DFT results

| compound | space group | case | method | remark | result | experimental value |
|---|---|---|---|---|---|---|
| N1 Zr4 | Pm3̄m | - | DFT-HSE06 | - | density of states N(E) averaged over approximately EF ± 0.2 eV 0.705 states/eV per atom | - |
| BaMg4Ga2Si | P4/mmm | - | DFT (LDA) | - | density of states N(E) averaged over approximately EF ± 0.2 eV 0.331 states/eV per atom | - |
| rubidium hydrosulfide | Cmcm | at p = 1.5 GPa | DFT-PBEsol | - | static k value 5.9 | - |
| CsKWO2F4 | Cm | +3% biaxial strain in the (001) plane | PET-OMat-S (machine-learned potential) | doubtful: it relaxed to a cell whose proportions differ from the given one's by over 8% | strain energy per atom 3.744 meV atom⁻¹; mean biaxial stress (tension positive) 0.822 GPa | - |
| calcium telluride | P6₃/mmc | - | DFT (LDA) | - | atomic volume 30.4 Å^3/atom | CaTe (Fm-3m): volume = 31.93 Å³/atom (diffraction) |
| Mg1 S1 Se4 Zn4 | R3m | - | DFT (LDA) | - | hole effective mass (harmonic mean over directions) 0.326 m_0 | - |
| hafnium oxide | P4₂/nmc | - | DFT (LDA) | - | atomic volume 10.5 Å^3/atom | HfO2 (P21/c): volume = 11.53 Å³/atom (diffraction) |
| HfAuCuIn | F-43m | - | PET-OMat-S (machine-learned potential) | - | atomic volume 18.1 Å^3/atom | - |